Compound	Symmetry	Case	Functional	Remark	Result	experiment
alpha-CsPbI3	Pm-3m	-	GW (G0W0 from PBEsol)	-	calculated smallest direct gap 2.216 eV	-
CrB-type CaSi	-	-	PBE	-	density of states within about 0.2 eV of the Fermi level 0.450 states/eV per atom; mean Fermi velocity 3.730 10⁵ m/s	-
ZrSiC2	P63mc, No. 186	-	HSE03	-	calculated band gap 1.14 eV	-
Ni3Zn3GaPb	Amm2, No. 38	-	PET-OMat-S (machine-learned potential)	-	lowest optical phonon at the zone centre (negative if imaginary) 28.25 cm⁻¹	-
CdBrI	-	free-standing 2D crystal, under an in-plane biaxial strain of +1.6%	PET-OMat-S (machine-learned potential)	-	lowest optical phonon at the zone centre (negative if imaginary) 55.02 cm⁻¹	-
rutile TiO2	-	-1.5% isotropic strain within the (001) plane	PET-OMat-S (machine-learned potential)	-	lowest optical phonon at the zone centre (negative if imaginary) -107.9 cm⁻¹	-
InAl2Sb3	P3m1, No. 156	under 4.5 GPa pressure	LDA	without LO-TO splitting	highest zone-center phonon frequency 352 cm⁻¹	-
KNiF3	P4/mmm	-	PBE	-	largest spin moment on one atom 1.637 μB	KNiF3 (perovskite, Pm-3m): ordered moment 1.9 μB (for Ni, neutron diffraction)
In7P2As5	R3m, No. 160	-	GFN1-xTB (tight binding)	-	lowest optical phonon at the zone centre (negative if imaginary) 11.81 cm⁻¹	-
CdSnSeTe	P4/mmm, No. 123	-	PBE	-	density of states within about 0.2 eV of the Fermi level 0.229 states/eV per atom; mean Fermi velocity 6.540 10⁵ m/s	-
ZrTi7Si8	Amm2	-	PBEsol	-	volume 14.7 Å³ per atom	-
ScMn2SbO6	Fm-3m	-	PBE	not the ground state	formation energy -1.53 eV per atom	-
Sc3AlN4	Cmmm	+2% uniaxial strain along [001]	PBEsol	-	volume 10.6 Å³ per atom	-
HfSe2	-	free-standing 2D crystal, uniaxially strained in-plane by +2.4%, normal to a shortest lattice vector, remaining dimensions unchanged	HSE06@PBE	-	calculated smallest direct gap 2.224 eV	-
Fe2CoGa	P4/mmm, No. 123	-	revTPSS	-	density of states within about 0.2 eV of the Fermi level 0.657 states/eV per atom; mean Fermi velocity 2.529 10⁵ m/s; spin polarisation near the Fermi level -71.03 %; largest spin moment on one atom 2.484 μB	-
NbMo2	Fmmm	-	PBEsol	-	density of states within about 0.2 eV of the Fermi level 0.525 states/eV per atom; mean Fermi velocity 8.062 10⁵ m/s; shear modulus (Hill average) 104.2 GPa; Young's modulus (Hill average) 274.1 GPa; Poisson's ratio (Hill average) 0.316; longitudinal speed of sound in a polycrystal 6.259 km/s	-
ZrTe	F-43m, No. 216	-	revTPSS	-	volume 33.8 Å³ per atom	ZrTe (P-6m2): volume 23.68 Å³/atom (diffraction)
AuTlO2	P4mm, No. 99	-	rev-vdW-DF2	-	calculated band gap 0.00 eV	-
C15 ZrZn2	Fd-3m	-	PBEsol	-	volume 16.0 Å³ per atom	volume 16.86 Å³/atom (diffraction)
GeSSe	P2/m, No. 10	-	SCAN	doubtful: it includes the strain energy of another functional's geometry	formation energy -0.17 eV per atom	-
4H-SiC	-	-	RPBE	-	volume 10.6 Å³ per atom	SiC (R3m): volume 10.33 Å³/atom (diffraction)
stishovite (SiO2)	P42/mnm, No. 136	-	LDA	-	volume 7.7 Å³ per atom	volume 7.79 Å³/atom (diffraction)
Sn4S5SeTe2	Cm	+3% biaxial strain in the (010) plane	PET-OMAD-S (machine-learned potential)	-	volume 26.4 Å³ per atom	-
tetragonal perovskite RbTaO3	-	-	LDA	doubtful	hole mass (harmonic mean over directions) 1.395 m_e	-
ilmenite AgBiO3	-	-	PBEsol	-	volume 14.4 Å³ per atom	volume 14.81 Å³/atom (diffraction)
ordered Ga0.5Al0.5As0.25Sb0.75	Pm, No. 6	-	MACE-MPA-0 (machine-learned potential)	-	shear modulus (Hill average) 26.72 GPa; Young's modulus (Hill average) 68.64 GPa; Poisson's ratio (Hill average) 0.284; Vickers hardness (empirical estimate) 4.035 GPa; longitudinal speed of sound in a polycrystal 4.371 km/s; transverse speed of sound in a polycrystal 2.399 km/s	-
FeS	P63/mmc, No. 194	-	CHGNet 0.3.0 (machine-learned potential)	-	volume 12.1 Å³ per atom	FeS (P-62c): volume 15.08 Å³/atom (294 K, diffraction)
ordered AlAs0.5P0.5	P3m1, No. 156	P3m1 configuration, 33% heteroatomic pairs	LDA	-	volume 21.3 Å³ per atom	-
NiSi2	Fm-3m, No. 225	-	GFN1-xTB (tight binding)	-	volume 15.0 Å³ per atom	volume 13.17 Å³/atom (diffraction)
ordered Sc0.25Ga0.5Al0.25N	Pm, No. 6	-	PBEsol	-	volume 11.9 Å³ per atom	-
TiMo2PtS8	P3m1, No. 156	-2% isotropic strain within the (0001) plane	optB88-vdW	-	density of states within about 0.4 eV of the Fermi level 0.311 states/eV per atom	-
Ge3C	Cm, No. 8	-	PBEsol	-	mean distance from the C site to its 4 nearest neighbours 2.086 Å	-